DFT results

Task: estimate the r2SCAN meta-GGA result for LiLaSnP2 [P21/m].
Answer: computed minimum direct energy gap 0.82 eV

Q: What does HSE06 hybrid DFT give for LiSiB [F-43m]?
A: The computed minimum direct energy gap is 3.13 eV.

Task: estimate the r2SCAN meta-GGA result for CsYV₂O₇ [R3m].
Answer: computed minimum direct energy gap 3.43 eV

Q: What does HSE06 hybrid DFT give for TaOF₃ [I4/m]?
A: The computed minimum direct energy gap is 5.84 eV.

Task: estimate the HSE06 hybrid DFT result for LiMgAs [F-43m].
Answer: computed minimum direct energy gap 2.50 eV

Q: What does HSE06 hybrid DFT give for K3CuC4 [Ibam]?
A: The computed minimum direct energy gap is 4.06 eV.

Task: estimate the HSE06 hybrid DFT result for Cs₄RhSbCl₁₂ [P4/mmm].
Answer: computed minimum direct energy gap 1.17 eV

Task: estimate the HSE06 hybrid DFT result for PtGe2I6 [Fdd2].
Answer: computed minimum direct energy gap 0.95 eV

Q: What does r2SCANh give for Sb₂Se₃ [P3̄m1]?
A: The computed minimum direct energy gap is 0.77 eV, the computed band gap including spin-orbit coupling is 0.65 eV, the density ρ is 5.59 g/cm^3 and the formation energy with respect to competing phases is 40 meV per atom.
In experiments on Sb2Se3 (orthorhombic, Pnma), the density is 5.84 g/cm³. In experiments on Sb2Se3 (phase not stated), the smallest direct gap is 1.17 eV (polycrystal, stoichiometric) and the band gap is 1.2 eV (direct, approximate).

Q: What does HSE06 hybrid DFT give for Na₂SeI₆ [R3̄]?
A: The computed minimum direct energy gap is 2.40 eV.

Q: What does HSE06 hybrid DFT give for BaAl₂B₂O₇ [Pmn2₁]?
A: The computed minimum direct energy gap is 6.89 eV, the density ρ is 4.08 g/cm^3 and the formation energy with respect to competing phases is 33 meV per atom.
As measured, BaAl2B2O7 (R32) has an optical gap of 6.19 eV.

Task: estimate the HSE06 hybrid DFT result for KLa₂NbO₆ [P2₁/c].
Answer: computed minimum direct energy gap 5.30 eV

Q: What does HSE06 hybrid DFT give for NaNbN₂ [I4₁/amd]?
A: The computed minimum direct energy gap is 0.50 eV.

Task: estimate the HSE06 hybrid DFT result for BaNiAs₂ [Cmcm].
Answer: computed minimum direct energy gap 0.99 eV

Task: estimate the r2SCANh result for CsLuO₂ [R3̄m].
Answer: computed minimum direct energy gap 3.89 eV, density ρ 8.01 g/cm^3 and formation energy with respect to competing phases 4 meV per atom
Measurements on CsLuO2 (phase not stated) find a density of 7.8 g/cm³.

Task: estimate the HSE06 hybrid DFT result for Rb₂Pb₂O₃ [I2₁3].
Answer: computed minimum direct energy gap 2.57 eV

Task: estimate the HSE06 hybrid DFT result for Cs₂CoTlH₆ [Fm3̄m].
Answer: computed minimum direct energy gap 2.98 eV

Q: What does HSE06 hybrid DFT give for KLi₂LaAs₂ [P3̄m1]?
A: The computed minimum direct energy gap is 1.87 eV.

Task: estimate the HSEsol result for Li3BaAlTe4 [I222].
Answer: computed minimum direct energy gap 2.71 eV, density ρ 4.59 g/cm^3 and formation energy with respect to competing phases 52 meV per atom

Task: estimate the r2SCAN+rVV10 result for K₃AuSe₂ [R3̄c].
Answer: computed minimum direct energy gap 2.64 eV

Task: estimate the HSE06 hybrid DFT result for Rb₄BiSnI₃ [R3m].
Answer: computed minimum direct energy gap 0.62 eV

Q: What does r2SCAN+rVV10 give for Rb₂TcNCl₅ [I4/mmm]?
A: The computed minimum direct energy gap is 1.29 eV.

Q: What does r2SCAN meta-GGA give for Ag5Fe3In2S10 [Pm]?
A: The computed minimum direct energy gap is 0.88 eV.

Task: estimate the HSE06 hybrid DFT result for ordered Zr₀.₅Ti₀.₅O₂ [I4̄m2].
Answer: computed minimum direct energy gap 4.06 eV
As measured, Zr0.5Ti0.5O2 (alloy, Pbcn) has a band gap of 3.65 eV (diffuse reflectance at room temperature).